Crystal & Symmetry & Method & Volume [Å³ per atom] & observed \\
\hline
HfO2 & No. 62 & r2SCAN meta-GGA & 12 & HfO2 (P21/c): volume = 11.53 Å³/atom (diffraction) \\
TiSiO4 & No. 63 & r2SCAN meta-GGA & 11 & - \\